Computed values

Compound  Symmetry  Functional  Result  measured
SrTaNbO4  Pmc21, #26  DFT-HSE06  calculated band gap 1.86 eV  -
CaThTa2O8  C2, #5  DFT-r2SCAN  mean linear thermal expansion at 300 K in the full quasi-harmonic approximation by r2SCAN 10.1 10⁻⁶/K; share of the positive part of the expansion at 300 K that modes with a negative Grüneisen parameter cancel, by r2SCAN 0.00 %; lowest thermal expansion in any direction at 300 K by r2SCAN -3.6 10⁻⁶/K; highest thermal expansion in any direction at 300 K by r2SCAN 18.8 10⁻⁶/K  -
NaSnBr3  R3c, #161  DFT-r2SCAN  electronic permittivity by r2SCAN 4.12  -
ZnGa4S7  C2  DFT-r2SCAN  formation energy -0.86 eV/atom  -
BeB2C4  Cm  GW (G0W0 from r²SCAN)  calculated band gap 0.51 eV  -
Cs6Rb2HfSnO8  P21, #4  DFT-r2SCAN  magnetic moment 0.00 μB/atom  -
Co5CdIn10  P2/m, #10  DFT-r2SCAN  bulk modulus 86 GPa  -
LiAl4O5(OH)3  P21/m  DFT-r2SCAN  density 3.25 g/cm³; cohesive energy 5.45 eV/atom  -
MgSiO3 post-perovskite  -  Boltzmann equation in r²SCAN  share of the lattice thermal conductivity that is tunnelling between modes at 300 K by the Boltzmann equation in r2SCAN 4.05 %; ratio of the best direction's lattice thermal conductivity to the worst's at 300 K by the Boltzmann equation in r2SCAN 2.56; lattice thermal conductivity in its worst direction at 300 K by the Boltzmann equation in r2SCAN 9.96 W/(m K); mean width of the phonons, as a share of their frequency, at 300 K by the Boltzmann equation in r2SCAN 1.72 %; mean lattice thermal conductivity in r2SCAN at 300 K 17.1 W/(m K)  MgSiO3 (enstatite, Pbca): thermal conductivity 4.34 W/(m K) (293 K)
ZnSnSe3  I-42d, #122  r²SCAN+rVV10  density 5.27 g/cm³; cohesive energy 3.21 eV/atom  -
α-AlH3  -  an optimally tuned hybrid  calculated band gap 4.73 eV  optical gap 3.72 eV (powder, UV-vis diffuse reflectance absorption edge)
CaAl3C3  P63/mmc, #194  DFT-r2SCAN  formation energy -0.15 eV/atom  -